First-principles data

The (100) surface of LaNiSb [F-43m] (ending in half a plane of Ni over LaSb, from the bulk band edges) was studied in r²SCAN, where its IP equals 3.64 eV. The (101) surface of C28H22CuN8O6 [P-1] (ending in H (out of CuH6O2) over H (out of H2O), CH (out of C2H3), CN (out of C2N), N, C2H (out of C3H2), half a plane of C, CH, half a plane of C, N, CH (out of C3H2), C2N, C (out of C2N), CH2 (out of C2H3), C, CO, HO (out of H2O), CuH5O2 (out of CuH6O2) and H2O, from the bulk band edges) was studied in HSE, where its IP equals 5.17 eV. In the lab, TiSrO3 (cubic perovskite, Pm-3m) shows an ionisation energy of 7.5 eV ((001) face, photoelectron spectroscopy). Within HSE, antiferrodistortive TiSrO₃ (100) (top layer O, then SrTiO, from the bulk band edges) is found to have an IP of 7.11 eV. Within r²SCAN, the (20-25) surface of Sr2Pt3O8 [R-3m] (ending in Sr over 4 O, from the bulk band edges) is found to have an IP of 4.37 eV. Within HSE, the (100) surface of SmCoO3 [Pnma] (ending in 2 O over Sm, from the bulk band edges) (remark: 4f levels left out) is found to have an IP of 7.39 eV. The (001) surface plane of MnSn₅Se₆ (manganese tin selenide) [C2/m, #12] (top layer a half-occupied layer of Sn, then Se, from the bulk band edges) was studied in HSE, where its IP equals 4.07 eV. Y₂MnO₈As (110) [I4̄m2, #119] (top layer 2 O, then YAs, from the bulk band edges) was studied in r2SCAN+U, where its IP equals 7.41 eV. Within HSE, Ag₃PO₄ (101̄) [C2/c, #15] (top layer a half-occupied layer of Ag, then O, from the bulk band edges) is found to have an IP of 5.90 eV. The (0001) surface plane of SrZn₂As₂ (strontium zinc arsenide) [P3̄m1, #164] (top layer Zn, then As, from the bulk band edges) was studied in r²SCAN, where its IP equals 4.61 eV. Within r2SCAN+rVV10, antifluorite Rb₂S (110) (top layer a half-occupied layer of Rb₂S, then Rb₂S, from the bulk band edges) is found to have an IP of 3.60 eV. The (210) surface of Mg3NF3 [Pm-3m] (ending in half a plane of MgF2 over Mg2NF, from the bulk band edges) was studied in HSE, where its IP equals 6.40 eV. The (100) surface of half-Heusler YAuSn [F-43m] (ending in half a plane of Au over YSn, from the bulk band edges) was studied in r²SCAN, where its IP equals 3.85 eV. MgAg₂GeS₄ (112) [I4̄, #82] (top layer S, then Ag₂MgGe, from the bulk band edges) was studied in r²SCAN, where its IP equals 6.98 eV. NiS₆F₂ (111) [C2/m, #12] (top layer S, then S, S (out of SF), S (out of SF) and S, from the bulk band edges) was studied in HSE, where its IP equals 5.79 eV. Within HSE, delta-SrSiO₃ (001) (top layer 2 O, then O, from the bulk band edges) is found to have an IP of 6.76 eV. V₂SiO₅ (011) [Fddd, #70] (top layer a half-occupied layer of V, then O, from the bulk band edges) was studied in r2SCAN+U, where its IP equals 5.62 eV. The (100) surface of Na2CuV2O4F6·2H2O [P21/c] (ending in F over Na, from the bulk band edges) was studied in r²SCAN, where its IP equals 6.53 eV. The (001) surface of Ba5Mo2N7 [P-1] (ending in MoN over BaN, from the bulk band edges) was studied in r²SCAN, where its IP equals 3.24 eV. Within r2SCAN+rVV10, MoK₂OCl₅ (011) [Pnma, #62] (top layer KCl, then Cl and OCl, from the bulk band edges) is found to have an IP of 6.07 eV. Experimentally, CaF2 (Fm-3m) has an ionisation energy of 11.96 eV (printed as work function, counted from valence band top). The (001) surface plane of CaF₂ (calcium fluoride) [Pnma, #62] (top layer F, then Ca, from the bulk band edges) was studied in HSE, where its IP equals 9.08 eV. δ-Y₂Si₂O₇ (210) [Pnma, #62] (top layer O, then O and O, from the bulk band edges) was studied in HSE, where its IP equals 8.87 eV. Within HSE, the (010) surface of AgInTeS [Cc] (ending in InTeS over Ag, from the bulk band edges) is found to have an IP of 5.80 eV. C₄H₁₂N₂O₁₀P₂V₂ (001) [P2₁/c, #14] (top layer a half-occupied layer of H, then 2 H and VO, from the bulk band edges) was studied in r2SCAN+U+rVV10, where its IP equals 5.05 eV. The (001) surface of BiAl(BO3)2 [C2] (ending in half a plane of Bi over O, from the bulk band edges) was studied in r²SCAN, where its IP equals 5.70 eV.